First-principles data

rVV10 run on alpha-anhydrous borax finished: a-axis lattice constant = 6.554 Å, b-axis length = 8.619 Å, c-axis length = 10.497 Å, unit-cell parameter α = 93.37 degrees, β = 94.86 degrees, angle between the a and b axes = 90.61 degrees
rVV10 run on γ-CuTi-type ZrAg finished: a-axis lattice constant = 3.514 Å, c-axis length = 6.679 Å [experiment: a = 3.468, c = 6.603 Å (diffraction)]
rev-vdW-DF2 run on zircon-type lutetium orthovanadate (space group #141) finished: a-axis lattice constant = 7.048 Å, c-axis length = 6.233 Å [experiment: a = 7.024, c = 6.229 Å (single crystal, 296 K, single-crystal XRD)]
PBE run on tolbachite (CuCl2) (space group C2/m) finished: a-axis lattice constant = 7.927 Å, b-axis length = 3.301 Å, c-axis length = 7.944 Å, β = 126.24 degrees [experiment: a = 6.799, b = 3.294, c = 6.772 Å (monoclinic layered, 2.55 K, neutron powder diffraction, on the paper's own axes)]
BLYP run on URu2Si2 (space group #139) finished: a-axis lattice constant = 4.233 Å, c-axis length = 9.699 Å [experiment: a = 4.196, c = 9.745 Å (diffraction)]
LAK run on Mg2Cu (space group #70) finished: a-axis lattice constant = 5.251 Å, b-axis length = 9.025 Å, c-axis length = 18.321 Å [experiment: a = 5.29, c = 18.33 Å (on the paper's own axes)]
PBE run on hambergite (Be2(BO3)(OH)) finished: a-axis lattice constant = 4.459 Å, b-axis length = 9.946 Å, c-axis length = 12.282 Å [experiment: a = 4.43, b = 9.776, c = 12.194 Å (diffraction, on the paper's own axes)]
r2SCANh run on rock-salt tantalum monocarbide finished: a-axis lattice constant = 4.454 Å [experiment: a = 4.445 Å (rock salt)]
r2SCAN+rVV10 run on euclase (BeAlSiO4(OH)) finished: a-axis lattice constant = 4.622 Å, b-axis length = 14.281 Å, c-axis length = 4.769 Å, β = 100.22 degrees [experiment: c = 4.633 Å (euclase, monoclinic, single crystal, 300 K, P21/a setting, single-crystal XRD, on the paper's own axes)]
r2SCAN-L run on CaZn2N2 (space group #164) finished: a-axis lattice constant = 3.446 Å, c-axis length = 5.984 Å [experiment: a = 3.464, c = 6.01 Å (powder X-ray diffraction)]
r2SCAN+rVV10 run on stannite copper cadmium tin selenide finished: a-axis lattice constant = 5.824 Å, c-axis length = 11.403 Å [experiment: a = 5.834, c = 11.404 Å (diffraction)]
optB86b-vdW run on L21 Ni2TaAl finished: a-axis lattice constant = 5.949 Å [experiment: a = 5.949 Å (Cu2MnAl type)]
r2SCAN+rVV10 run on CuH (space group P63mc) finished: a-axis lattice constant = 2.819 Å, c-axis length = 4.521 Å [experiment: a = 2.893, c = 4.614 Å (wurtzite)]
optB88-vdW run on Ca3Al2Si3O12 (space group #230) finished: a-axis lattice constant = 11.901 Å [experiment: a = 11.849 Å (273 K, diffraction)]
rev-vdW-DF2 run on GdPt2 (space group #227) finished: a-axis lattice constant = 7.680 Å [experiment: a = 7.577 Å (C15 Cu2Mg type)]
vdW-DF-cx run on MnGeAs2 (space group I-42d) finished: a-axis lattice constant = 5.761 Å, c-axis length = 10.946 Å
HSE06+D3 run on rock-salt ZrC (space group Fm-3m) finished: a-axis lattice constant = 4.644 Å [experiment: a = 4.698 Å (face-centred cubic)]
PBEsol run on Cs2MgGe3Se8 (space group #19) finished: a-axis lattice constant = 7.646 Å, b-axis length = 12.755 Å, c-axis length = 17.661 Å [experiment: a = 7.663, b = 12.724, c = 17.772 Å (293 K, diffraction, on the paper's own axes)]
PBE+D3 run on NaVSi2O6 (space group #15) finished: a-axis lattice constant = 9.699 Å, b-axis length = 8.689 Å, c-axis length = 5.285 Å, β = 106.10 degrees [experiment: a = 9.634, b = 8.741, c = 5.296 Å (on the paper's own axes)]
r2SCANh run on cubic calcium zirconium oxide (space group #221) finished: a-axis lattice constant = 4.104 Å [experiment: a = 4.02 Å (diffraction)]
optB86b-vdW run on tetragonal scheelite BVO finished: a-axis lattice constant = 5.134 Å, c-axis length = 11.661 Å [experiment: a = 5.147, c = 11.722 Å (tetragonal scheelite type)]
OFR2 run on BiPS4 (bismuth thiophosphate) (space group #73) finished: a-axis lattice constant = 11.042 Å, b-axis length = 10.621 Å, c-axis length = 19.404 Å [experiment: a = 10.601, b = 11.112, c = 19.661 Å (diffraction, on the paper's own axes)]
optB88-vdW run on tarapacaite (potassium chromate(VI)) finished: a-axis lattice constant = 7.628 Å, b-axis length = 5.848 Å, c-axis length = 10.329 Å [experiment: a = 5.92 Å (oP28, on the paper's own axes)]
PBE+D3 run on hcp Tc (space group P63/mmc) finished: a-axis lattice constant = 2.730 Å, c-axis length = 4.368 Å [experiment: a = 2.74, c = 4.39 Å (hcp, 293 K)]